First-principles data

Crystal	Space group	System	Method	Remark	Result	experiment
ordered WSe₁.₂₅Te₀.₇₅	Cm	+1.5% axial strain in the [001] direction	PBE+D3(BJ)	-	hole effective mass m_h* harmonically averaged over directions 0.970 mₑ; elastic strain energy 2.448 meV atom⁻¹; uniaxial stress σ (positive in tension) 2.392 GPa	-
Ba₂CaReS₆	I4/m	-	PET-OMAD-S (machine-learned potential)	-	V/N 23.9 Å³ per atom	-
Co₂FeGa	Fm3̄m	-	DFT (PBEsol)	-	V/N 11.2 Å³ per atom	volume 11.80 Å³/atom (diffraction)
S₅Se₃Ti₃V	P3m1	-	DFT (PBE)	doubtful: it includes the strain energy of another functional's geometry	E_f -1.04 eV/atom	-
Al₃CoNiRh	P4mm	-	PET-OMat-S (machine-learned potential)	-	E_f -0.76 eV/atom	-
InGaAlAs3	P3m1	-	PET-MAD-S 1.6 (machine-learned potential)	-	C44 30.49 GPa; Voigt-Reuss-Hill Poisson ratio ν_VRH 0.266; empirical Vickers hardness estimate 5.179 GPa; longitudinal wave speed c_L in a polycrystal 4.691 km s⁻¹; speed of sound (shear waves, polycrystal) 2.647 km s⁻¹; θ_D from elastic constants 301.1 K	-
S₂W	Pa3̄	-	vdW-DF-cx	-	speed of sound (shear waves, polycrystal) 2.728 km s⁻¹; θ_D from elastic constants 354.8 K	S2W (2M (monoclinic, 1T' layers), C2/m): Debye temperature 213.4 K (powder, calorimetric, heat capacity)
CGe₂Si₉	P3m1	-	GFN1-xTB (tight binding)	-	V/N 20.5 Å³ per atom	-
CoLa₂MnSi₂	P4̄m2	(001) in-plane biaxial strain of +1%	DFT (PBE)	-	average DOS within approximately ±0.2 eV of the Fermi level 0.905 states/eV per atom; DOS spin polarization near E_F -26.72 %; highest spin magnetic moment among all atomic sites 0.710 μ_B; elastic strain energy 1.761 meV atom⁻¹; avg. in-plane stress (+ = tension) 1.474 GPa	-
CoPd	C2/m	-	DFT (PBEsol)	-	average DOS within approximately ±0.2 eV of the Fermi level 1.196 states/eV per atom; average Fermi velocity 2.602 10⁵ m/s; DOS spin polarization near E_F -77.51 %; highest spin magnetic moment among all atomic sites 1.966 μ_B	CoPd (phase not stated): ordered moment 2 μB (for Co, neutron diffraction)
CdHg₆Li	P4/mmm	-	optB86b-vdW	-	V/N 23.0 Å³ per atom	-
Al₂LaO₆Y	P3̄m1	-	DFT (PBE)	-	E_f -3.12 eV/atom	-
Ge₃S₂Se	P3̄m1	-	PET-OMAD-S (machine-learned potential)	-	C44 59.47 GPa	-
B4 MgO	-	(0001) in-plane biaxial strain of +2.25%	GW (G₀W₀@PBE)	-	calculated direct gap E_g,dir 5.297 eV	unstrained MgO (rock-salt, Fm-3m): band gap 7.8 eV (approximate)
AsBiCdSn	R3m	-	PET-OMAD-S (machine-learned potential)	-	E_f 0.01 eV/atom	-
SnSi4C5	P3m1	-	DFT (PBEsol)	-	V/N 11.4 Å³ per atom	-